Ga3Ti2 (#83), (100) slab, 21.7 Å thick film by r2SCAN+SOC => computed band gap 0.0 eV
Sr2CuZn2Sb3 (P63/mmc) by DFT-r2SCAN => lattice constant a 4.520 angstrom, c 24.24 angstrom
Mg2Pd5Y (#139), substitutional cadmium impurity at the magnesium site, 1 of 8 replaced by DFT-PBEsol => substitution energy E_sub 0.5 eV
CaCo4LaP4 (#123) by DFT-PBEsol => D(E) averaged from about 0.4 eV below to about 0.4 eV above EF 0.696 states/eV per atom, spin polarisation of the electronic states near the Fermi level 15.14 %, maximum local spin moment 0.497 Bohr magnetons
Br6LaNaSr (#143), neutral interstitial hydrogen, 27-site supercell, all Δμ = 0 relative to the elemental phases by DFT-PBEsol => defect formation energy 2.1 eV
SnZnS2 (P63mc), sheet, 4 layers by r2SCAN+rVV10 => cleaving energy 1.1 J/m²
Ge4SSe3 (Cmc21) by DFT (LDA) => computed band gap 0.7 eV [measured: GeS0.25Se0.75 (alloy, Pnma): band gap 1.27 eV (nanostructure, diffuse reflectance)]
GeSeTe (#12), atomically thin sheet, 2 monolayers by r2SCAN+D3(BJ) => cleaving energy 0.4 J/m²